Simulation summary

Calculations on NaZnSb (sodium zinc antimonide) (space group No. 129) ((001) biaxial strain, ε = -1%) with PBEsol yield a length of lattice vector a of 4.350 Å, a c of 7.456 Å, a D$_{calc}$ of 4.946 g/cc, an average distance from each atom to its closest neighbor of 2.894 Å, a shortest center-to-vertex distance in the Zn coordination polyhedron of 2.737 Å and a longest Zn–neighbour distance in the first coordination sphere of 2.737 Å. Experiment gives unstrained NaZnSb (P4/nmm) a = 4.442 Å.
With PBEsol, we obtain for hcp hafnium (P = 4.5 GPa) a length of lattice vector a of 3.115 Å, a c of 4.942 Å, a D$_{calc}$ of 14.28 g/cc, an average distance from each atom to its closest neighbor of 3.056 Å, a shortest center-to-vertex distance in the Hf coordination polyhedron of 3.056 Å and a longest Hf–neighbour distance in the first coordination sphere of 3.115 Å. Experimentally, Hf (hcp (A3 type), P63/mmc) at ambient pressure has a density of 13.3 g/cm³ (293 K, X-ray density). Experimentally, Hf (hcp (A3), P63/mmc) at ambient pressure has a = 3.188, c = 5.044 Å (293 K).